DFT results

At the r2SCAN+rVV10 level, trigonal WB₂Se₃S (P3m1) shows a volume of 17.5 Å³ per atom. At the r2SCAN+D4 level, LuOAt (Pmmn) shows a net moment of 0.00 μB per atom. At the PBEsol level, NaHf2N3 (Immm) shows a volume of 11.8 Å³ per atom. At the isotropic Eliashberg theory in PBEsol level, RaSrSb (I4/mmm) shows a superconducting temperature by isotropic Eliashberg theory of 0.0 K. According to rev-vdW-DF2, trigonal Li₂H (P3̄m1) has an energy of formation of -0.27 eV per atom. According to PBEsol, quasi-harmonic to first order, NbPdPt (Imm2) has a mean linear thermal expansion at 300 K by PBEsol of 8.3 10⁻⁶/K, a mean linear thermal expansion from 300 to 1000 K by PBEsol of 8.7 10⁻⁶/K, a mean Grüneisen parameter at 300 K by PBEsol of 2.30 and a thermal pressure coefficient at 300 K by PBEsol of 6.01 MPa/K. According to r2SCAN, cubic ReO₃ has a phonon-limited resistivity at 300 K along the best direction in r2SCAN of 5.96 μΩ cm, a ratio of the highest to the lowest resistivity by direction in r2SCAN of 1, a phonon-limited resistivity at 77 K by Ziman's formula of 0.34 μΩ cm, a rise of the phonon-limited resistivity with temperature at 300 K in r2SCAN of 0.555 % per K, a Drude lifetime of the electrons at 300 K in r2SCAN of 23.8 fs and a plasma energy in r2SCAN of 5.88 eV. As measured, it has a plasma energy of 5.5 eV. At the vdW-DF-cx level, cubic antiperovskite K₃OBr shows a volume of 27.9 Å³ per atom. According to HSE06, cubic Na₄Al₃Ge₃O₁₂Cl (P4̄3n) has a calculated band gap of 6.00 eV. At the r2SCAN+rVV10 level, trigonal Li₂SeCl₆ (P312) shows a calculated least direct gap of 2.86 eV. At the r2SCAN level, rhombohedral La₃Pt₂ (R3̄) shows a net moment of 0.00 μB per atom. According to r2SCAN+rVV10, Sr2Y5As5 (I4/mmm) has an energy of formation of -1.49 eV per atom.